Calculated properties

| compound | functional | mean atomic volume [Å^3/atom] | experimental value |
|---|---|---|---|
| orthorhombic indium tungstate | r2SCAN | 18.7 | volume 18.38 Å³/atom (diffraction) |